First-principles data

With PBEsol, we obtain for ordered TiIn0.5Al0.5 in I-4m2, #119 an atomic volume of 17.4 Å³ per atom.
Calculations on In2Ga2AsSb3 in Pmm2 with PET-OMat-S (machine-learned potential) yield an atomic volume of 31.5 Å³ per atom.
With PBEsol, we obtain for RbCsCd2As2 in P-3m1 an atomic volume of 32.8 Å³ per atom.
Calculations on ordered ZrHf0.75Ti0.25Ge in I-42m, #121 with r²SCAN+SOC yield an atomic volume of 19.5 Å³ per atom.
Calculations on AgBSSe in I212121 with r2SCAN yield an atomic volume of 17.5 Å³ per atom.
With GFN1-xTB (tight binding), we obtain for GeSi8C in R3m (+1.5% biaxial strain in the (10-10) plane) an atomic volume of 20.3 Å³ per atom.
Calculations on the lanthanum aluminum fluoride LaAlF6 in Fm-3m, #225 with BEEF-vdW yield an atomic volume of 18.4 Å³ per atom.
Calculations on the Mg-Pd-Ag compound Mg2PdAg in Fm-3m, #225 with LDA yield an atomic volume of 15.9 Å³ per atom.
With PET-MAD-S 1.6 (machine-learned potential), we obtain for Ti in P6/mmm, #191 (uniaxially strained by -2.4% along [1-100]) an atomic volume of 16.9 Å³ per atom. As measured, unstrained Ti (P63/mmc) has a volume of 17.66 Å³/atom (diffraction).
With TPSS, we obtain for the V-W-Ru compound V4WRu in P4/mmm, #123 an atomic volume of 13.5 Å³ per atom.
Calculations on Zn2CdS2Se in I-4m2, #119 (3 GPa) with PET-OMat-S (machine-learned potential) yield an atomic volume of 22.2 Å³ per atom.
With PET-OMat-S (machine-learned potential), we obtain for NbPd2 in Immm (-1% biaxial strain in the (100) plane) an atomic volume of 15.8 Å³ per atom.
With LDA, we obtain for CdCN2 in R-3m an atomic volume of 12.6 Å³ per atom. Experimentally, it has a volume of 13.10 Å³/atom (diffraction).
With MACE-MPA-0 (machine-learned potential), we obtain for the Sc-Ag-Ga compound Sc2AgGa3 in Pmm2, #25 an atomic volume of 18.4 Å³ per atom.
With HSE06, we obtain for the strontium bismuth antimonide Sr2BiSb2 in Immm, #71 an atomic volume of 33.5 Å³ per atom.
With MACE-MPA-0 (machine-learned potential), we obtain for powellite (MoCaO4) (+1% (110) biaxial strain) an atomic volume of 14.0 Å³ per atom. In experiments on unstrained MoCaO4 (I41/a), the volume is 12.98 Å³/atom (diffraction).